DFT results

formula, space group, case, theory, net moment [μB per atom], measured
NiPt₂Fe, P4/mmm, -1% uniaxial strain parallel to [001], revPBE, 1.18, -
CuAl2-type CrSb2, I4/mcm, spins alternating (001) planes, DFT-LDA, 0.00, CrSb2 (I4/mcm): saturation moment per atom = 0.4 μB (saturation moment)
V₂HfWO₈, Cmmm, -, DFT-LDA, 0.28, -
NiPdPt₂Co₂, C2/m, "+1% (001) biaxial strain, out-of-plane dimension fixed", BLYP, 0.93, -
chromium(II) iodide, P2₁, "+4.5% (010) biaxial strain, out-of-plane dimension fixed", PBE+D3(BJ), 0.00, -
CdPr₃C, Pm3̄m, in the unit cell of Pr₃AlC, PBE+U, 1.38, -
ordered Sr₁.₅Ca₀.₅CoO₃, Cm, -, r²SCAN, 0.00, -
K3NiF6, P-1, -, r²SCAN, 0.30, -
Ni₃PtCo₃Fe, P4̄m2, -, vdW-DF-cx, 1.23, -
cobalt, Fm3̄m, -, GGA-PBEsol, 1.63, "saturation moment per atom = 1.7 μB (fcc, bulk phase value)"
VGaCGe, P3m1, -, r²SCAN, 0.27, -
CrTiCl₆, -, two-dimensional (2D) nanosheet, GGA-PBE, 0.50, -